formula  symmetry  case  theory  remark  result  lab value
TiLiB  Cmcm  -  DFT-HSE06  -  theoretical VBM–CBM gap 0.00 eV  -
CsOsF₆  R-3m, #166  under +2.4% shear between [1-100] and [11-20]  DFT-r2SCAN  -  min. optical phonon freq. at Γ (imag. as negative) -38.70 cm^-1  -
AlPbO₃  P-31m, #162  uniaxially strained by -1% along [11-20]  DFT-r2SCAN  -  theoretical minimum vertical band gap 0.573 eV  -
Sc2AgIn  Fm-3m  -  AM05  -  mean atomic volume 20.7 Å3/atom  -
Hf₂GaC  P6₃/mmc, #194  -  PET-OMAD-S (machine-learned potential)  -  bulk modulus B 132 GPa  -
wurtzite AlAs  -  uniaxially strained by +1.2% along [0001]  PET-MAD-S 1.6 (machine-learned potential)  -  mean atomic volume 23.1 Å3/atom  unstrained AlAs (F-43m): volume = 22.67 Å³/atom (diffraction)
Ra₂LaBiO₆  R-3, #148  -  optB88-vdW  -  mean atomic volume 17.8 Å3/atom  -
RbKBr2F2  Cmcm  -  r2SCAN+D3(BJ)-ATM  -  directionally averaged hole effective mass (harmonic mean) 1.885 mₑ; frequency of the highest optical mode at Γ in the computed cell 298.1 cm^-1  -
ordered Sc₀.₃₇₅In₀.₃₇₅Al₀.₂₅N  P2/m, #10  under uniaxial strain of -3% in the [010] direction, other dimensions fixed  DFT-HSE06  -  theoretical minimum vertical band gap 3.498 eV  -
InAl₅P₆  C222, #21  -  DFT-r2SCAN  without LO-TO splitting  highest Γ-point phonon frequency 449 cm^-1  -
Na₃TeO₃F₃  R3, #146  at p = 12 GPa  WC  -  theoretical VBM–CBM gap 3.26 eV  -
V₂Rh  Fd-3m, #227  -  DFT (LDA)  -  DOS within ~0.2 eV of EF 0.506 states/eV per atom  -
TaAlCo4  F-43m  on the lattice of TaNiCo4  DFT-HSE06  -  DOS within ~0.2 eV of EF 0.594 states/eV per atom  -
Sc2S2Se  Immm  +2% uniaxial strain along [001]  PBEsol on HSE06 bands + SOC  -  300 K electron mobility averaged over x, y and z 75.31 cm²/Vs; μe along the stress axis at 300 K 57.54 cm²/Vs; average μe perpendicular to the stress direction at T = 300 K 84.20 cm²/Vs; isotropically averaged hole mobility (T = 300 K) 126.6 cm²/Vs; hole mobility parallel to the applied stress at 300 K 88.72 cm²/Vs; average hole mobility perpendicular to the stress at 300 K 145.5 cm²/Vs  -
Ca₆AgAuIn₄  I4/mmm, #139  -  DFT-r2SCAN  -  volumetric mass density 5.171 g/cc; average distance from each atom to its closest neighbor 3.238 Å; unit-cell edge length a 5.330 Å; lattice constant c 22.71 Å; mean Ag–neighbor distance (8 nearest neighbors) 3.192 Å; mean Au–neighbor distance (8 nearest neighbors) 3.192 Å  -
CaNi₃Zn₂  P6/mmm, #191  -  DFT-PBEsol  -  elastic modulus C33 236.0 GPa; elastic modulus C44 67.29 GPa; unscreened plasma energy averaged over polarisation directions 4.684 eV; intraband plasma frequency ωp (E ∥ ab) 3.155 eV; Drude ħω_p (c-axis component) 6.777 eV; orientationally averaged ρλ figure of merit 11.50 10⁻¹⁶ Ω m²  -